Calculated properties

According to r²SCAN+rVV10, delafossite CoO2Pd (at 10 GPa) has an atomic volume of 9.7 Å³/atom. At the GGA-PBEsol level, SrMg2Zn2 (C2/m) shows an electron-phonon resistivity at 300 K of 17.6 μΩ-cm. According to GGA-PBEsol, AsHMg2 (R-3m) has a lowest ω_opt(Γ) (< 0 if imaginary) of 200.9 1/cm, an average electronic part of the relative permittivity of 5.999, a direction-averaged n(0) of 2.449 and a birefringence Δn (n_e − n_o) of -0.487. According to PET-OMat-S (machine-learned potential), Sr2CdPSb (Cmc21) has a lowest ω_opt(Γ) (< 0 if imaginary) of 32.04 1/cm. At the SCAN+rVV10 level, AgHgInS3 (Cm) shows an atomic volume of 24.6 Å³/atom. At the PET-OMat-S (machine-learned potential) level, Ba3O2P2Se6 (P-3m1) (+0.75% biaxial strain in the (0001) plane) shows a ΔE vs. the undeformed cell of 0.416 meV atom⁻¹ and an avg. in-plane stress (+ = tension) of 0.300 GPa. According to HSE, LaPtSiN (P4/nmm) has a second-order elastic constant C33 of 341.5 GPa, a second-order elastic constant C44 of 86.43 GPa, a ν (Hill average) of 0.288, a polycrystalline P-wave velocity of 5.270 km/s, a transverse sound velocity v_t of the polycrystalline aggregate of 2.875 km/s and a θ_D from the mean sound velocity of 374.8 K. At the GGA-PBEsol level, AlGaInP3 (P6_3mc) shows a bulk elastic modulus of 78 GPa. According to DFT-LDA, AuBaInZn (R3m) has a density of states N(E) averaged over approximately E_F ± 0.2 eV of 0.760 states/eV per atom and a mean Fermi velocity ⟨v_F⟩ of 3.905 10⁵ m/s. At the r²SCAN-L level, LaPd2Ga (R-3m) (on the lattice of LaNi2Ga) shows a density of states N(E) averaged over approximately E_F ± 0.2 eV of 0.596 states/eV per atom and a mean Fermi velocity ⟨v_F⟩ of 4.932 10⁵ m/s. According to rVV10, ordered HfSe2Br0.5Cl1.5 (P1) has a CBM effective mass of 0.82 m0. At the PBEsol0 level, ordered Mg0.8Zn0.2O (I4/m) shows an atomic volume of 9.2 Å³/atom. According to PBEsol+D4, ceria (ceric oxide) (+4.5% shear strain between [001] and [110]) has a static dielectric constant κ of 27.5. In the lab, unstrained CeO2 (cubic, Fm-3m) shows a static permittivity of 26. According to HSE03, Ag3Ti (P6_3/mmc) (-2% biaxial strain in the (0001) plane) (remark: doubtful) has an atomic volume of 17.3 Å³/atom. At the r²SCAN level, monoclinic gallium sesquioxide (+3% biaxial strain in the (010) plane) (remark: without LO-TO splitting) shows a highest-frequency Γ mode without LO–TO splitting of 710 1/cm. Measurements on unstrained Ga2O3 (β, C2/m) find a highest zone-centre phonon of 763 cm⁻¹ (298 K, Ag(10), highest Raman-active mode). According to HSE06+D3(BJ), BrHSnTe (R3m) (remark: without LO-TO splitting) has a highest-frequency Γ mode without LO–TO splitting of 866 1/cm. At the MACE-MPA-0 (machine-learned potential) level, Fe4Pd5 (I4/mmm) (remark: doubtful: the cell is unstable against strain in DFT) shows a second-order elastic constant C44 of 95.39 GPa, a ν (Hill average) of 0.323, a polycrystalline P-wave velocity of 5.040 km/s, a transverse sound velocity v_t of the polycrystalline aggregate of 2.579 km/s and a θ_D from the mean sound velocity of 355.3 K. According to AM05, KLu2NbO6 (R3) has a computed energy gap of 3.61 eV. At the DD-RSH-CAM level, Al2GaN3 (P4/nmm) (+1.2% biaxial strain in the (110) plane) shows a computed energy gap of 4.12 eV. In the lab, Al2GaN3 (alloy, P63mc) shows a band gap of 4.87 eV (film, optical transmittance and reflectance). At the HSE level, AgLiTe (Pnma) (on the lattice of NaLiTe) shows a computed energy gap of 1.58 eV. At the TM level, RuSiV (I4mm) (on the lattice of MoRuSi) shows a density of states N(E) averaged over approximately E_F ± 0.2 eV of 0.802 states/eV per atom and a mean Fermi velocity ⟨v_F⟩ of 2.840 10⁵ m/s. At the GGA-PBEsol level, Cs2PoI6 (I4/m) shows an E_f of -1.08 eV per atom. At the SevenNet-l3i5 (machine-learned potential) level, Co4FeMn (P3m1) shows a lowest ω_opt(Γ) (< 0 if imaginary) of 79.17 1/cm. According to GGA-PBEsol, HfN3TiV (Imm2) has a bulk elastic modulus of 288 GPa.